formula  space group  system  functional  remark  result  experiment
α-Si3N4  P31c  +2.4% biaxial strain in the (0001) plane, other dimensions held  PBE0@PBE  -  theoretical lowest direct bandgap 6.566 eV  unstrained Si3N4 (P31c): optical gap 5.6 eV (powder, diffuse reflectance edge)
GeSi3C3Sn  P3m1  at 9 GPa  TPSS  -  average DOS within approximately ±0.2 eV of the Fermi level 0.176 states/eV per atom  -
MgBaNa2P2O8  P-3  -2.25% biaxial strain in the (0001) plane  PBE  -  static dielectric constant ε0 10.3  -
WMo3S6Te2  Imm2  -  PET-OMAD-S+D3(BJ) (machine-learned potential)  -  formation energy per atom -0.85 eV atom⁻¹  -
GaInN2  P3m1  +2% biaxial strain in the (0001) plane, other dimensions held  GFN1-xTB (tight binding)  -  energy relative to the unstrained structure 6.969 meV/atom; average of the two in-plane principal stresses (tension taken as positive) 3.598 GPa  -
monoclinic ZrLi2O3  C2/c  +3% biaxial strain in the (001) plane  HSE06@PBE  -  theoretical lowest direct bandgap 5.835 eV  unstrained ZrLi2O3 (C2/c): smallest direct gap 5.5 eV (powder, UV-vis diffuse reflectance)
GaAl2InO6  R3  +3% biaxial strain in the (0001) plane, other dimensions held  BLYP+D3(BJ)  -  average high-frequency dielectric constant 4.168; direction-averaged n(0) 2.041; birefringence (ne − no) -0.066  -
PbSi2C2Sn  Imm2  -  PET-OMAD-S (machine-learned potential)  -  mean atomic volume 17.1 Å3/atom  -
gamma-CuBr  -  -  RPBE+D3  -  theoretical lowest direct bandgap 0.647 eV  band gap 3.08 eV (γ, 0 K, direct)
Ni6As2P  P-6  +0.75% biaxial strain in the (0001) plane  r2SCAN+rVV10  doubtful: the k-mesh, or the interpolation on it, may be too coarse  average DOS within approximately ±0.2 eV of the Fermi level 0.607 states/eV per atom  -
KAgBr2  P-3m1  +1.5% biaxial strain in the (0001) plane  PBE+D3(BJ)  -  lowest optical-branch frequency at the BZ center (negative for an imaginary mode) 57.23 cm-1; average high-frequency dielectric constant 3.684; direction-averaged n(0) 1.919; birefringence (ne − no) -0.095  -
hcp Pd  P63/mmc  -  GFN1-xTB (tight binding)  -  mean atomic volume 15.9 Å3/atom  Pd (Fm-3m): volume 14.75 Å³/atom (diffraction)
SnPb2Ge  P-4m2  -2% uniaxial strain along [110]  LAK  -  theoretical bandgap energy 0.00 eV  -
AlInB2N4  R3m  -  PBEsol  doubtful  average high-frequency dielectric constant 6.541; direction-averaged n(0) 2.558  -
GaAlN2  P4/mmm  -  PBEsol  -  mean atomic volume 8.9 Å3/atom  -
Zn3HgS4  P3m1  -  PET-MAD-S 1.6+D3(BJ) (machine-learned potential)  -  formation energy per atom -0.83 eV atom⁻¹  -
MoZrP2  Imm2  +0.5% uniaxial strain along [001]  PET-OMAD-S (machine-learned potential)  -  energy relative to the unstrained structure 0.226 meV/atom; σ (uniaxial, tension positive) 0.886 GPa  -
In2PAs  P-4m2  +2.25% uniaxial strain along [001], other dimensions held  LDA  without LO-TO splitting  highest Γ-point phonon frequency 295 cm-1  -
GeSiO4  Cmmm  -2.4% uniaxial strain along [001]  PBEsol  without LO-TO splitting  highest Γ-point phonon frequency 878 cm-1  -
K3CO3F  R-3c  +2% biaxial strain in the (10-10) plane, other dimensions held  HSE06@PBE  -  theoretical bandgap energy 5.46 eV  -
Zr3TiO8  I-42m  -1% biaxial strain in the (110) plane  SevenNet-l3i5 (machine-learned potential)  -  energy relative to the unstrained structure 0.511 meV/atom; average of the two in-plane principal stresses (tension taken as positive) -0.819 GPa  -
TaFePb2O6  P4/mmm  +2% biaxial strain in the (100) plane  PBE  -  mean atomic volume 13.5 Å3/atom  -
Na4Br3Cl  Pm-3m  at 2 GPa  BLYP  -  mean atomic volume 25.5 Å3/atom  -
MnK4Si2O7  P-1  -  r2SCAN  -  largest local spin magnetic moment μ_spin 4.460 Bohr magnetons  -
Cr2Li2TeO6  C2/m  -  PBE+U  -  mean atomic volume 11.7 Å3/atom  -
HgZnTe2  P-4m2  +1.5% biaxial strain in the (001) plane  PBEsol  -  mean atomic volume 31.5 Å3/atom  -
CdZn2S3  Imm2  +1% biaxial strain in the (100) plane, other dimensions held  PBE  without LO-TO splitting  highest Γ-point phonon frequency 299 cm-1  -
Na4SnO3  Cc  -1.6% biaxial strain in the (100) plane  r2SCAN  -  unit-cell parameter a 5.821 angstrom; unit-cell parameter b 16.33 angstrom; lattice constant c 5.755 angstrom; mass density 3.332 g/cm3; average nearest-neighbor distance ⟨dNN⟩ 2.157 angstrom; smallest first-neighbour distance of tin 2.025 angstrom  -
Zn2CdMg2S5  Imm2  -  MACE-MPA-0 (machine-learned potential)  -  compression modulus 60 GPa  -
HgCdS2  P3m1  -3.6% biaxial strain in the (10-10) plane  PBE  -  mean atomic volume 25.6 Å3/atom  -
VTaN2  P-6m2  +2% biaxial strain in the (0001) plane, other dimensions held  LDA  -  average DOS within approximately ±0.2 eV of the Fermi level 0.140 states/eV per atom  -
VZrSi2  Pmmm  -  PBEsol  -  mean atomic volume 15.1 Å3/atom  -